First-principles data

TiAu2 (P6/mmm)
functional: EAM (force field)
atomic volume: 18.0 Å3/atom
measured: TiAu2 (I4/mmm): volume 16.74 Å³/atom (diffraction)

AgKBr<sub>2</sub> (P4/mmm), 1/1 superlattice
functional: DFT (PBEsol)
effective mass of electrons: 0.23 m₀

ordered Zr<sub>2</sub>Se<sub>0.5</sub>S<sub>0.5</sub> (C2/m)
functional: hybrid DFT (HSE06)
formation enthalpy: -1.14 eV per atom

ReMoB2 (I-4m2), 1 + 1 superlattice
functional: DFT (PBEsol)
formation enthalpy: -0.34 eV per atom

SnAlAu (P4<sub>2</sub>/mmc), 1/1 superlattice
functional: hybrid DFT (HSE06)
remark: doubtful: it includes the strain energy of another functional's geometry
formation enthalpy: -0.16 eV per atom

SrCuSi2 (Cmcm)
functional: MACE-MPA-0 (machine-learned potential)
highest Γ-point phonon frequency of the simulation cell: 347.1 1/cm

SnCdCuAgSe<sub>2</sub>S<sub>2</sub> (P-4), 2/2 superlattice
functional: revPBE0
photon energy at which the absorption coefficient reaches 10 μm⁻¹: 1.843 eV
reflectance at 589 nm: 23.73 %
index of refraction at 589 nm: 2.799
imaginary refractive index (589 nm): 0.498
index of refraction at 193 nm: 2.380
imaginary refractive index (193 nm): 1.208

CrSCl (chromium sulfide chloride), 2D form, bilayer, parallel stacking, Cl over Cr
functional: TM
remark: doubtful
CBM depth below vacuum: 5.51 eV

NiCuU<sub>2</sub>P<sub>4</sub> (P-4m2), 1/1 superlattice
functional: HISS
DOS near E<sub>F</sub> (about ±0.4 eV): 0.141 states/eV per atom
spin polarisation of the electronic states near the Fermi level: 14.39 %
maximum local spin moment: 1.843 Bohr magnetons

PdPtZr<sub>6</sub> (Pm-3)
functional: DFT (r2SCAN)
formation enthalpy: -0.46 eV per atom

ordered Sn<sub>0.5</sub>Ge<sub>0.5</sub>S (Pmc2<sub>1</sub>), 1/1 superlattice
functional: r2SCAN+rVV10
orientationally averaged effective hole mass (harmonic average): 0.562 m₀

BiSr<sub>4</sub>SbBr<sub>2</sub> (P2/m), 1/1 superlattice
functional: hybrid DFT (HSE06)
density: 4.614 g/cc
avg. NN distance r<sub>NN</sub>: 3.305 Å
lattice parameter a: 7.982 Å
b lattice parameter: 4.835 Å
c-axis lattice parameter: 8.372 Å
conventional unit cell angle β: 110.5 degrees